At the GGA-PBE level, As<sub>2</sub>BaFeHg in No. 22 shows an energy of formation of -0.29 eV/atom. At the r2SCAN meta-GGA level, C<sub>3</sub>N<sub>3</sub>NbZr<sub>5</sub> in No. 156 (remark: doubtful: it includes the strain energy of another functional's geometry) shows an energy of formation of -1.48 eV/atom. At the DFT-LDA level, a freestanding sheet of CuGeO<sub>2</sub> shows an energy of formation of -0.80 eV/atom. At the r2SCAN meta-GGA level, NbO<sub>5</sub>W in No. 107 (remark: doubtful: it includes the strain energy of another functional's geometry) shows an energy of formation of -2.39 eV/atom. According to GGA-PBEsol, AsCa<sub>2</sub>In<sub>2</sub>Sb in No. 99 has an energy of formation of -0.57 eV/atom. According to GGA-PBE, S<sub>2</sub>Se<sub>6</sub>TiZr<sub>3</sub> in No. 6 (remark: doubtful: it includes the strain energy of another functional's geometry) has an energy of formation of -1.34 eV/atom. At the GGA-PBEsol level, MnNiP in No. 62 (remark: doubtful: it includes the strain energy of another functional's geometry) shows an energy of formation of -0.61 eV/atom. According to rSCAN, Hf3Ti3PtAl2 in Amm2 (remark: doubtful: it includes the strain energy of another functional's geometry) has an energy of formation of -0.45 eV/atom. At the optB88-vdW level, AuCs<sub>2</sub>F<sub>4</sub> in No. 139 (remark: doubtful: it includes the strain energy of another functional's geometry) shows an energy of formation of -2.26 eV/atom. According to BLYP, NbO<sub>8</sub>TaTi<sub>2</sub> in No. 47 (remark: doubtful: it includes the strain energy of another functional's geometry) has an energy of formation of -3.03 eV/atom. According to GGA-PBE, PW in No. 187 has an energy of formation of -0.41 eV/atom. At the r2SCAN meta-GGA level, LaO<sub>4</sub>Ta in No. 36 (remark: doubtful: it includes the strain energy of another functional's geometry) shows an energy of formation of -3.56 eV/atom. Experiment gives Bi2Ge2Te5 (P-3m1) a formation enthalpy of -210 kJ/mol (powder, 298 K, EMF of concentration cells). According to r2SCAN meta-GGA, Bi<sub>2</sub>Ge<sub>2</sub>Te<sub>5</sub> in No. 8 (remark: doubtful: it includes the strain energy of another functional's geometry) has an energy of formation of -0.10 eV/atom. According to PET-OMat-S (machine-learned potential), Fe<sub>3</sub>Ge<sub>6</sub>HfMn<sub>3</sub> in No. 3 has an energy of formation of -0.27 eV/atom. At the PET-OMat-S (machine-learned potential) level, Si<sub>6</sub>Ta<sub>2</sub>Ti in No. 21 shows an energy of formation of -0.49 eV/atom. According to GGA-PBEsol, CdO<sub>4</sub>PdSr<sub>2</sub> in No. 123 has an energy of formation of -1.60 eV/atom. According to PET-OMat-S (machine-learned potential), Cd<sub>5</sub>MgS<sub>6</sub> in No. 8 has an energy of formation of -0.78 eV/atom. According to PBE+U, F<sub>2</sub>O<sub>5</sub>Sr<sub>3</sub>V<sub>2</sub> in No. 139 has an energy of formation of -3.15 eV/atom. At the GGA-PBE level, Au<sub>2</sub>B<sub>3</sub> in No. 194 shows an energy of formation of 0.69 eV/atom. At the GGA-PBEsol level, GeNiTiV in No. 31 shows an energy of formation of -0.37 eV/atom. Measurements on AgInSe2 (I-42d) find a formation enthalpy of -241.8 kJ/mol. At the SevenNet-l3i5 (machine-learned potential) level, CuAu-ordered AgInSe<sub>2</sub> shows an energy of formation of -0.42 eV/atom. At the GGA-PBE level, Mg<sub>3</sub>O<sub>4</sub>Zn in No. 123 shows an energy of formation of -2.37 eV/atom. At the rVV10 level, Ba<sub>2</sub>O<sub>6</sub>RuTi in No. 123 shows an energy of formation of -2.68 eV/atom. At the MACE-MPA-0 (machine-learned potential) level, Ru5Ni in P-6m2 shows an energy of formation of 0.06 eV/atom.